DFT results

According to r2SCAN+rVV10, Cr1 Ti8 (I4/mmm) has an atomic volume of 16.4 Å³/atom.
According to DFT-r2SCAN, Co2 Fe2 Pt3 (C2/m) has a formation energy of -0.16 eV/atom.
At the MACE-MPA-0 (machine-learned potential) level, In1 Mg2 Mo1 O6 (R3) ((0001)-plane biaxial strain: -1%) shows an atomic volume of 11.5 Å³/atom.
According to PET-MAD-S 1.6 (machine-learned potential), Al3 As2 B1 P2 (Cmm2) has a Debye temperature Θ_D from the average sound velocity of 517.8 K.
According to rVV10, C4H4As8 (P2_1/c) has an average distance from the As site to the atoms in its nearest-neighbour shell of 2.394 Å.
According to SevenNet-l3i5 (machine-learned potential), Zn5SeTe4 (I-4m2) has an atomic volume of 28.3 Å³/atom.
At the DFT-PBEsol level, Ni6IrPt (P4/mmm) shows an atomic volume of 11.5 Å³/atom.
At the WC level, Ga1 Pd1 Sc1 (Pnma) (remark: doubtful: it includes the strain energy of another functional's geometry) shows a formation energy of -0.88 eV/atom.
At the DFT-r2SCAN level, Co1 Ge2 Ni1 Pd2 (P-4m2) shows an electronic density of states near the Fermi level (within about 0.2 eV) of 0.389 states/eV per atom.
At the DFT-PBEsol level, Cu2 Mg3 P4 Zn2 (P-3m1) shows an atomic volume of 16.1 Å³/atom.
According to DFT-r2SCAN, InSb (Pmna) (-3% uniaxial strain along [001]) has an electronic density of states near the Fermi level (within about 0.4 eV) of 0.491 states/eV per atom and a uniaxial tensile stress (negative in compression) of -2.700 GPa.
According to LAK, lithium ruthenate (Li2RuO3) (Immm) (remark: doubtful: it includes the strain energy of another functional's geometry) has a formation energy of -1.81 eV/atom.
At the r2SCAN+D3(BJ) level, Au2 C2 N2 O1 S1 (Pm) shows a directional harmonic mean hole mass ⟨1/m_h*⟩⁻¹ of 0.915 m0, a Hill shear modulus of 5.10 GPa, a Young's modulus E in the Hill approximation of 13.89 GPa and a polycrystalline Poisson's ratio ν (Hill average) of 0.362.
At the AM05 level, Li4 Pd1 (Immm) (remark: doubtful: it includes the strain energy of another functional's geometry) shows a formation energy of -0.16 eV/atom.
At the DFT-PBEsol level, Fe1 Pt2 (I4_1/amd) (spin polarization neglected) shows an electronic density of states near the Fermi level (within about 0.4 eV) of 1.860 states/eV per atom and a total energy with respect to the ferromagnetically initialised solution of 708.5 meV per Fe atom.
At the DFT-r2SCAN level, TaNbVWTe8 (Cm) (+3% biaxial strain in the (100) plane) shows an electronic density of states near the Fermi level (within about 0.4 eV) of 0.438 states/eV per atom, a spin polarization near the Fermi level of -2.18 % and a maximum local spin moment of 1.802 μB.
At the PBEsol+D3 level, F1 Li1 Sr1 Te1 (P4/nmm) shows an elastic tensor component C33 of 63.50 GPa, an elastic tensor component C44 of 35.15 GPa, a polycrystalline Poisson's ratio ν (Hill average) of 0.251, a speed of sound (longitudinal, polycrystalline) of 4.203 km s⁻¹, a S-wave velocity of the polycrystalline material of 2.424 km s⁻¹ and a Debye temperature Θ_D from the average sound velocity of 290.4 K.
According to DFT-r2SCAN, Ga2 La1 Mg1 Ni2 (P-3m1) ((0001)-plane biaxial strain: +0.8%) has an electronic density of states near the Fermi level (within about 0.2 eV) of 0.563 states/eV per atom, an energy difference ΔE with respect to the unstrained lattice of 1.247 meV atom⁻¹ and a mean in-plane normal stress in the tension-positive convention of 1.609 GPa.
At the DD-r2SCANH level, lithium trisilicate (Li2Si3O7) (Pbcm) (uniaxial strain ∥ [100]: +1.6%, transverse dimensions constant) shows a calculated smallest valence-to-conduction band gap at the same k-point of 9.854 eV.
According to r2SCAN+rVV10, Ga1 In2 La3 (P-3m1) ((11-20)-plane biaxial strain: +1.6%) has an atomic volume of 29.8 Å³/atom.
At the DFT-HSE06 level, layered perovskite K2SrTa2O7 (uniaxial strain ε = -3% along [110]) shows an atomic volume of 14.2 Å³/atom. In experiments on unstrained K2SrTa2O7 (I4/mmm), the volume is 14.42 Å³/atom (diffraction).
At the DFT-PBEsol level, Co1 Cu6 Pt1 (P-6m2) shows a formation energy of 0.06 eV/atom.
According to DFT-r2SCAN, RaAs2O6 (P-31m) (+2.4% uniaxial strain along [1-100]) (remark: doubtful) has a directional harmonic mean hole mass ⟨1/m_h*⟩⁻¹ of 2.297 m0.
At the DFT-r2SCAN level, As1 Fe2 Ni9 (P4/mmm) shows an electronic density of states near the Fermi level (within about 0.4 eV) of 0.669 states/eV per atom, a spin polarization near the Fermi level of -51.56 % and a maximum local spin moment of 3.198 μB.
At the DFT-PBEsol level, Cd2 Mg2 S5 Zn1 (Imm2) shows an atomic volume of 22.7 Å³/atom.
At the rVV10 level, tribromofluoromethane (CBr3F) (Pnma) (remark: without LO-TO splitting) shows a highest optical phonon frequency at Γ of 975 1/cm.
At the MACE-MPA-0 (machine-learned potential) level, Nb3VC3 (R3m) shows an elastic tensor component C11 of 455.6 GPa, an elastic tensor component C12 of 176.4 GPa, an elastic tensor component C13 of 173.3 GPa, an elastic tensor component C33 of 299.9 GPa and an elastic tensor component C44 of -1.46 GPa.
At the DFT-HSE06 level, ordered Cs1.5Rb1.5Bi (P3m1) ((0001)-plane biaxial strain: -1.6%) shows a lattice constant a of 6.451 Å, a lattice parameter c of 12.04 Å, a ρ of 4.106 g cm⁻³, a mean nearest-neighbour distance of 3.853 Å, a shortest Cs–neighbor distance in the first coordination shell of 3.968 Å and a largest Cs–ligand distance in the first coordination shell of 4.264 Å.
At the MACE-MPA-0 (machine-learned potential) level, H4 N2 Yb1 (I4_1/amd) shows an atomic volume of 9.8 Å³/atom. As measured, it has a volume of 10.04 Å³/atom (293 K, diffraction).
At the SCAN level, Ag6 La1 Si2 (P4/mmm) shows an electronic density of states near the Fermi level (within about 0.2 eV) of 0.391 states/eV per atom.
According to mBEEF, In1 Rh2 Ta2 (I4/mmm) (remark: doubtful: it includes the strain energy of another functional's geometry) has a formation energy of -0.46 eV/atom.
At the DFT (LDA) level, O4 Pb3 Zn1 (Amm2) shows an effective mass of electrons of 0.53 m0.